vacancy-ordered double perovskite rubidium hexabromoplatinate
functional: r2SCAN+rVV10
volume: 30.8 Å^3/atom

HfNI (space group Pmmn)
functional: r2SCAN+D4
volume: 24.1 Å^3/atom

Bi2PtTeSe4 (space group P3m1)
functional: r2SCAN+D4
volume: 27.1 Å^3/atom

AuI2Cl (space group P-421m)
functional: r2SCAN+rVV10
volume: 33.0 Å^3/atom

lithium niobium rhodium telluride (Li21Nb3Rh2Te4) (space group P4/nmm)
functional: r2SCAN
volume: 20.6 Å^3/atom

lanthanum yttrium iridium chloride (LaY2IrCl3) (space group P21/m)
functional: r2SCAN
volume: 28.9 Å^3/atom

NbO2I (space group Pnma)
functional: r2SCAN+D4
volume: 19.6 Å^3/atom

MgAg3 (space group P63/mmc)
functional: r2SCAN
volume: 17.5 Å^3/atom
expt.: MgAg3 (Pm-3m): volume 17.34 Å³/atom (diffraction)

LiSn (space group I4/mmm)
functional: r2SCAN
volume: 20.3 Å^3/atom
expt.: LiSn (P2/m): volume 20.53 Å³/atom (diffraction)

rubidium potassium terbium chloride (RbK2TbCl6) (space group R3)
functional: r2SCAN
volume: 33.5 Å^3/atom

ordered Ga0.5Al0.5Sb (space group Pmc21)
functional: r2SCAN+rVV10
volume: 28.8 Å^3/atom

filled skutterudite LaRu4Sb12
functional: r2SCAN
volume: 23.9 Å^3/atom

Hf2Pb (space group I4/mmm)
functional: PBEsol
volume: 22.4 Å^3/atom

KI2O5F (space group P21)
functional: r2SCAN+rVV10
volume: 18.1 Å^3/atom

manganese rhodium arsenide (MnRhAs) (space group P-62m)
functional: r2SCAN
volume: 15.0 Å^3/atom
expt.: volume 15.02 Å³/atom (diffraction)

RbAgTa2O6 (space group R3m)
functional: r2SCAN
volume: 12.8 Å^3/atom

CaCu2 (space group P6/mmm)
functional: r2SCAN
volume: 19.3 Å^3/atom

Tl2BaIn2I6 (space group I4/mmm)
functional: r2SCAN+rVV10
volume: 39.6 Å^3/atom

intermetallic Hf2TcIr (space group Amm2)
functional: r2SCAN
volume: 17.8 Å^3/atom

Nb2O2Br3Cl (space group P1)
functional: r2SCAN+D4
volume: 22.8 Å^3/atom

PdGeO3 (space group Pmma)
functional: r2SCAN+rVV10
volume: 12.4 Å^3/atom

scandium aluminate (ScAlO3) (space group P63cm)
functional: r2SCAN
volume: 10.2 Å^3/atom
expt.: ScAlO3 (Pnma): volume 9.30 Å³/atom (293 K, diffraction)

intermetallic La2Ir3Al (space group R-3m)
functional: PBE
volume: 19.4 Å^3/atom

intermetallic LaLuHg2 (space group Fm-3m)
functional: PBE
volume: 27.5 Å^3/atom